Computed values

A sheet of PbSe was studied in optB88-vdW, where its calculated direct band gap equals 1.396 eV. cubic PbHfO₃ (space group Pm3̄m) was studied in MS2, where its reciprocal of the direction-averaged inverse hole effective mass equals 0.458 m0. Within PET-MAD-S 1.6+D3(BJ) (machine-learned potential), MgSnO₂ (space group P4mm) (remark: doubtful: it relaxed to a cell whose proportions differ from the given one's by over 8%) is found to have an average volume per atom of 18 Å³/atom. Cs₂AuPCl₆ (space group P4/mmm) was studied in r2SCAN, where its density equals 4.239 g/cc, its average nearest-neighbor distance equals 2.684 Å, its length of lattice vector a equals 5.018 Å, its c equals 10.99 Å and its ⟨d⟩ from the Cl site to its 2 NNs equals 2.589 Å. In₆NP₅ (space group C222) was studied in PBE, where its ΔE_f equals -0.1 eV per atom. In experiments on unstrained TiO2 (P42/mnm), the highest zone-centre phonon is 828 cm⁻¹ (300 K, polarised Raman). TiO₂ (space group P3₂21) (constrained to the GeO₂ lattice) was studied in rigid-ion Morse (force field) (remark: without LO-TO splitting), where its top zone-centre optical mode equals 942 cm⁻¹. Within PBE, ordered Sn₀.₅Si₀.₅Pb₄ (space group Cm) is found to have a ΔE_f of 0.2 eV per atom. Co₂AgCu₂ (space group R3̄m) (ε_biax = +2.4% in the (0001) plane) was studied in LDA, where its mean density of states in a window of roughly ±0.2 eV centred on E_F equals 0.654 states/eV per atom, its degree of spin polarisation around E_F equals -50.15 % and its largest atomic spin magnetic moment equals 1.674 μB. Within r2SCAN, TiRuP (space group P6̄2m) (remark: doubtful: it includes the strain energy of another functional's geometry) is found to have a ΔE_f of -1.1 eV per atom. Within SevenNet-l3i5 (machine-learned potential), BaCaHf₂O₆ (space group Pmm2) is found to have a ΔE_f of -3.3 eV per atom. Within PBEsol, ordered GaSb₀.₇₅As₀.₂₅ (space group P4̄3m) is found to have a mean density of states in a window of roughly ±0.2 eV centred on E_F of 0.021 states/eV per atom. Within GW (G₀W₀@PBE), WCrS₂Se₂ (space group P3m1) (ε_biax = -2% in the (0001) plane) is found to have a calculated bandgap of 1.0 eV.